{"compound": "trigonal Al6P5N", "space_group": "#157", "method": "GGA-PBEsol", "volume per atom [A^3/atom]": 18.3}
{"compound": "hexagonal WMoS4 (tungsten molybdenum sulfide)", "space_group": "#187", "method": "optB88-vdW", "volume per atom [A^3/atom]": 18.4}
{"compound": "δ-titanium(II) hydride", "space_group": "#225", "method": "GGA-PBEsol", "density of states within about 0.2 eV of the Fermi energy [states/eV per atom]": 0.562, "mean carrier speed at the Fermi energy [10⁵ m/s]": 1.948}
{"compound": "tetragonal PbRu2SnO6 (lead ruthenium tin oxide)", "space_group": "#123", "method": "GGA-PBE", "volume per atom [A^3/atom]": 12.6}
{"compound": "GeSi6", "space_group": "R3m", "method": "HSE", "calculated electronic band gap [eV]": 1.11}
{"compound": "L10 NiFe", "system": "at 5 gigapascals", "method": "GGA-PBEsol", "volume per atom [A^3/atom]": 10.5, "experiment": "NiFe (P4/mmm) at ambient pressure: volume 11.49 Å³/atom (diffraction)"}
{"compound": "tetragonal WCo3PtNi3 intermetallic", "space_group": "#115", "method": "r²SCAN", "remark": "doubtful: it includes the strain energy of another functional's geometry", "ΔEf [eV atom⁻¹]": 0.03}
{"compound": "monoclinic LiAgP2S6", "space_group": "#5", "system": "(010)-plane biaxial strain: -1.5%, cell clamped out of plane", "method": "GGA-PBEsol", "remark": "doubtful", "hole effective mass (harmonic mean over directions) [m₀]": 0.931}